First-principles data

Crystal, Space group, Case, Functional, Remark, Result, measured
FeNi, Pm-3m, -, r2SCAN meta-GGA, -, magnetic moment per atom 1.90 Bohr magnetons per atom, "Fe0.5Ni0.5 (alloy, Fm-3m): saturation moment per atom 1.65 μB (magnetisation)"
Ge₄P₂BrCl, -, "freestanding sheet, uniaxial ΔL/L_0 = +6% along the in-plane direction orthogonal to a shortest lattice vector", DFT (PBEsol), -, calculated min. direct gap 1.384 eV, -
KBiSn₂O₆, P4/mmm, -, r2SCAN meta-GGA, -, electron band mass 0.37 m_0, -
ZrPtSe₄, -, freestanding sheet, DFT (PBE), -, conduction band minimum below the vacuum level 4.96 eV, -
cubic perovskite BaTiO₃, -, +0.5% [110] uniaxial strain, PW91+U, -, calculated bandgap 1.97 eV, "unstrained BaTiO3 (Pm-3m): band gap 3.41 eV (thermal gap from high-temperature equilibrium conductivity (above 600 C), conductivity minimum vs PO2)"
strontiofluorite (SrF₂), -, -, DFT (PBEsol), -, average volume per atom 16.0 Å³ per atom, volume 16.26 Å³/atom (diffraction)
Hg₃Zn₃SeTe₅, P3m1, +1% equibiaxial strain in (0001), HSE06 hybrid DFT, -, calculated bandgap 0.55 eV, -
NiCoCu₄Al₆, P2/m, -, DFT (PBEsol), -, DOS within ~0.4 eV of E_F 0.312 states/eV per atom, -
Pb₄SnS₂Te₃, C2/m, -, DFT (PBEsol), -, lattice constant a 13.83 angstrom; unit cell dimension b 6.236 angstrom; cell parameter along the c axis 9.773 angstrom; density 7.752 g/cm³; average nearest-neighbor distance 2.984 angstrom; conventional unit-cell parameter β 134.9 °, -
TaVO₄, Cmmm, at 5 GPa, r2SCAN meta-GGA, -, magnetic moment per atom 0.33 Bohr magnetons per atom, -
PTeAsSe₂, -, "freestanding sheet, uniaxial ΔL/L_0 = +1.5% along the in-plane direction orthogonal to a shortest lattice vector", HSE06 hybrid DFT, "doubtful: the step to a band edge, which was taken from another method's bands, may not hold here", calculated min. direct gap 0.658 eV, -
Si₂GeO₆, C222, +0.8% equibiaxial strain in (001), DFT (PBEsol), doubtful, reciprocal of the direction-averaged inverse hole effective mass 2.748 m_0, -